* A15 V₃Si: vdW-DF2 a-axis length 4.771 angstrom [measured: a = 4.71 Å]
* Tb3Fe5O12 [Ia-3d]: r2SCAN0 a-axis length 12.350 angstrom [measured: a = 12.435 Å (diffraction)]
* B19 TiPd [Pmma]: HSEsol a-axis length 4.476 angstrom, b-axis length 2.797 angstrom, unit-cell parameter c 4.817 angstrom [measured: a = 4.55 Å (powder, X-ray diffraction, on the paper's own axes)]
* monoclinic BiMnO₃ [C2/c]: revPBE+D3 a-axis length 9.568 angstrom, b-axis length 5.532 angstrom, unit-cell parameter c 9.706 angstrom, angle between the a and c axes 108.56 deg [measured: a = 9.552, b = 5.627, c = 9.878 Å (single crystal, 300 K, single-crystal X-ray diffraction, on the paper's own axes)]